Calculated properties

LaYAl2O6 in Pmn2_1 / MPB, on r2SCAN with the gap of HSE06 / shortest wavelength at which a waveguide's dispersion is anomalous: 511 nm
Mo10Re3Al in P4/mmm / r2SCAN, from the Fermi surface / mean plasma frequency: 4.22 eV
BaTiOF4 in C2/c / r2SCANh / energy of formation: -3.89 eV/atom
ZrMo2O8 in C2/c / vdW-DF3-opt2 / volume: 12.6 Å³/atom; vs measured: volume 13.00 Å³/atom (diffraction)
Ra2BaCoO4(O2) in C2/c / r2SCAN+U / net moment: 0.00 μB/atom
2H β-GaSe / vdW-DF-cx / energy of formation: -0.55 eV/atom; vs measured: GaSe (P-6m2): formation enthalpy -159 kJ/mol (298 K)
MgAl2O4 spinel in Fd-3m / DFT-HSE06 / net moment: 0.00 μB/atom
HgZn3Sb8 in P21 / DFT-r2SCAN / shear modulus: 23 GPa / Young's modulus: 57 GPa
GaGe2 in I4_1/amd / DFT-r2SCAN / density: 5.15 g/cm³ / energy above competing phases: 84 meV/atom / cohesive energy: 3.45 eV/atom / states at Fermi level: 0.30 per eV per atom
IrP2 in Fdd2, wavelength: 630, thickness: 600, diameter: 10, bias: 0.5, gap: HSE06, bands: semilocal, shift: -0.037 / a photodiode's simulation (drift-diffusion from r2SCAN and HSE06, with an input set by hand) (remark: with an input set by hand) / photodiode bandwidth: 19.76 GHz / quantum efficiency at 630 nm: 71 % / bandwidth-efficiency product: 14.05 GHz / saturation current density: 4878.5 A/cm²
TaZn3(110) slab in Pm-3m / DFT-r2SCAN / surface energy: 2.24 J/m2
Mo2SiS6 in P-3m1, temperature: 300 / Boltzmann equation in r2SCAN+rVV10 / mean lattice thermal conductivity in r2SCAN (with dispersion forces for layers and chains) at 300 K: 50.6 W/(m K) / mean width of the phonons, as a share of their frequency, at 300 K by the Boltzmann equation in r2SCAN: 0.40 % / share of the lattice thermal conductivity that is tunnelling between modes at 300 K by the Boltzmann equation in r2SCAN: 0.00 %